Computed values

DFT (LDA) predicts that Ti2GaAl [Pmmm] (remark: doubtful: it includes the strain energy of another functional's geometry) has a ΔEf of -0.46 eV/atom.

DFT (r2SCAN) predicts that GeSe2O6 [P21/c] has a ΔEf of -1.16 eV/atom.

TPSS gives face-centered cubic copper a mean atomic volume of 11.4 Å^3/atom. When it is measured, the volume is 11.58 Å³/atom (diffraction).

DFT (PBEsol) predicts that HfGeO4 (hafnium germanate) [P-421m] (+2.4% (001) biaxial strain) (remark: without LO-TO splitting) has a top zone-centre optical mode of 768 cm^-1.

WC predicts that GaSi2 [P-3m1] (in the GaAl2 lattice) has a calculated band gap of 0.00 eV.

PW91 gives WP (tungsten phosphide) [P63mc] an electronic DOS in a window of about ±0.2 eV centered on the Fermi energy of 0.649 states/eV per atom, an average Fermi velocity of 4.600 10⁵ m/s and a relative energy E_rel vs. the WC-type polymorph of 514.8 meV per atom.

DFT (PBEsol) predicts that NaLi2Bi3S6 [C2/m] has a calculated band gap of 1.34 eV.

revPBE gives ordered Si1.25Ge1.75N4 [P1] (remark: doubtful: it includes the strain energy of another functional's geometry) a ΔEf of -0.39 eV/atom.

DFT (LDA) predicts that TaSbO5 [Amm2] has a ⟨ε∞⟩ of 4.732 and an isotropically averaged refractive index n(λ → ∞) of 2.175.

DFT (PBE) gives Ta2PtNiSi2 [P21/m] an electronic DOS in a window of about ±0.4 eV centered on the Fermi energy of 0.451 states/eV per atom.

hybrid DFT (HSE06) predicts that a 2D sheet of InS (indium monosulfide) (biaxial in-plane strain ε = +0.8%) has a calculated Eg (direct) of 2.865 eV.

GLLB-SC predicts that GaAlN2 [P3m1] (P3m1 order with 33% unlike pairs) has a calculated band gap of 4.45 eV.